Computed values

| formula | space group | system | experiment | theory | remark | result |
|---|---|---|---|---|---|---|
| LiBiSeTe | Pmn21 | - | - | PBEsol | - | a-axis lattice constant 4.462 Å; length of lattice vector b 11.51 Å; c-axis length 4.174 Å; mass density 6.545 g/cm^3; mean nearest-neighbour distance 2.710 Å; minimum atomic pair distance r_min 2.504 Å |
| Si11C | #8 | - | - | r²SCAN | - | a-axis lattice constant 13.85 Å; length of lattice vector b 3.699 Å; c-axis length 8.899 Å |
| wurtzite CdS | P63mc | Br substituting for S, 5.56% Br | - | PBE | - | a-axis lattice constant 4.229 Å; c-axis length 6.909 Å; ⟨d⟩ from the doped site to its 4 NNs 2.909 Å; relative change in mean atomic volume 2.472 % |
| MnFeNi2 | #123 | Co_Mn, 12.5% Co-doped | - | PBE | - | a-axis lattice constant 3.624 Å; c-axis length 3.528 Å; ⟨d⟩ from the doped site to its 12 NNs 2.503 Å; relative change in mean atomic volume 1.504 % |
| V4GaS8 | F-43m | - | a = 9.665 Å (295 K, synchrotron powder X-ray diffraction) | PBEsol | - | a-axis lattice constant 9.583 Å; mass density 3.999 g/cm^3; mean nearest-neighbour distance 2.289 Å; minimum atomic pair distance r_min 2.286 Å |
| α-quartz silica | - | N_O, sublattice concentration 1/18 | - | PBEsol | - | a-axis lattice constant 4.961 Å; c-axis length 5.460 Å; ⟨d⟩ from the doped site to its 2 NNs 1.707 Å; relative change in mean atomic volume 0.678 % |
| TiAl2 | #141 | Mo_Ti, sublattice concentration 1/8 | - | PBEsol | - | a-axis lattice constant 3.922 Å; c-axis length 24.11 Å; ⟨d⟩ from the doped site to its 12 NNs 2.807 Å; relative change in mean atomic volume -0.703 % |
| TiSn2S6 | #164 | - | - | r²SCAN+D3(BJ) | - | a-axis lattice constant 3.584 Å; c-axis length 17.60 Å |
| ordered GaSb0.5P0.5 | #115 | Te_P, sublattice concentration 1/8 | - | PBEsol | - | a-axis lattice constant 4.136 Å; c-axis length 5.805 Å; ⟨d⟩ from the doped site to its 4 NNs 2.754 Å; relative change in mean atomic volume 3.232 % |
| rock-salt YN | Fm-3m | - | a = 4.894 Å (B1), density = 5.87 g/cm³ (cubic) | PBE | - | a-axis lattice constant 4.896 Å; mass density 5.823 g/cm^3; mean nearest-neighbour distance 2.448 Å; minimum atomic pair distance r_min 2.448 Å |
| Ta2WMoS8 | P1 | - | - | PBE+D3(BJ) | - | a-axis lattice constant 3.232 Å; length of lattice vector b 5.608 Å; c-axis length 12.39 Å |
| boron arsenide (BAs) | #42 | - | BAs (zincblende, F-43m): density = 5.22 g/cm³ (300 K) | rVV10 | - | a-axis lattice constant 3.414 Å; length of lattice vector b 7.737 Å; c-axis length 5.897 Å; mass density 3.656 g/cm^3; mean nearest-neighbour distance 1.967 Å; mean layer spacing 3.868 Å |
| PbSnTe2 | P4/mmm | - | - | PBEsol | - | a-axis lattice constant 4.506 Å; c-axis length 6.370 Å; mass density 7.461 g/cm^3; mean nearest-neighbour distance 3.185 Å; mean separation ⟨d⟩ between tellurium and its 6 closest neighbors 3.186 Å |
| RuCuAl4 | #123 | - | - | PBEsol | - | a-axis lattice constant 4.102 Å; c-axis length 5.791 Å; mass density 4.643 g/cm^3; mean nearest-neighbour distance 2.506 Å; mean separation ⟨d⟩ between ruthenium and its 8 closest neighbors 2.504 Å |
| CrSiTe3 | - | Fe substituting for Cr in a sheet, 1 in 6 | - | r²SCAN | - | a-axis lattice constant 6.812 Å; thickness between the outermost atoms 3.476 Å; ⟨d⟩ from the doped site to its 6 NNs 2.699 Å; per-atom area change ΔA/A_0 -0.577 % |
| Ga2AlSbAs2 | #156 | - | - | PBEsol | - | a-axis lattice constant 4.114 Å; c-axis length 10.10 Å; mass density 4.913 g/cm^3; mean nearest-neighbour distance 2.481 Å; mean separation ⟨d⟩ between gallium and its 4 closest neighbors 2.516 Å |
| HfTiGe2Si2 | C2 | - | - | PBE | - | a-axis lattice constant 5.052 Å; length of lattice vector b 8.654 Å; c-axis length 5.112 Å; mass density 7.303 g/cm^3; mean nearest-neighbour distance 2.646 Å; cell angle beta (conventional cell) 119.5 deg |
| Sn2Ge3Si3 | P3m1 | In substituting for Ge (site 3 of 3), 1 in 12 | - | PBEsol | - | a-axis lattice constant 4.090 Å; c-axis length 13.65 Å; ⟨d⟩ from the doped site to its 4 NNs 2.689 Å; relative change in mean atomic volume 1.068 % |
| L21 MnNi2Si | - | - | - | PBEsol | - | a-axis lattice constant 5.621 Å |
| ordered Ga0.5Al0.5As | #160 | Sn_Ga (site 2 of 2), 12.5% Sn-doped | - | r²SCAN | - | a-axis lattice constant 4.053 Å; c-axis length 39.33 Å; ⟨d⟩ from the doped site to its 4 NNs 2.621 Å; relative change in mean atomic volume 2.175 % |
| CuSnO2 | #99 | - | - | rev-vdW-DF2 | - | a-axis lattice constant 3.850 Å; c-axis length 4.195 Å; mass density 5.723 g/cm^3; mean nearest-neighbour distance 2.031 Å; mean layer spacing 4.195 Å |
| BaCoMnGe2 | #43 | - | - | PBE | doubtful | a-axis lattice constant 6.424 Å; length of lattice vector b 10.63 Å; c-axis length 12.26 Å; mass density 6.294 g/cm^3; mean nearest-neighbour distance 2.582 Å; minimum atomic pair distance r_min 2.365 Å |
| HfSSe | P3m1 | Ta substituting for Hf, 1 in 9 | - | PBE+D3(BJ) | - | a-axis lattice constant 3.618 Å; c-axis length 5.930 Å; ⟨d⟩ from the doped site to its 6 NNs 2.542 Å; relative change in mean atomic volume -2.002 % |
| tin dioxide (SnO2) | - | thin (100)-oriented layer, thickness ≈ 7 Å | - | PBE | - | a-axis lattice constant 3.230 Å; length of lattice vector b 4.816 Å; mean nearest-neighbour distance 2.050 Å; thickness between the outermost atoms 7.008 Å |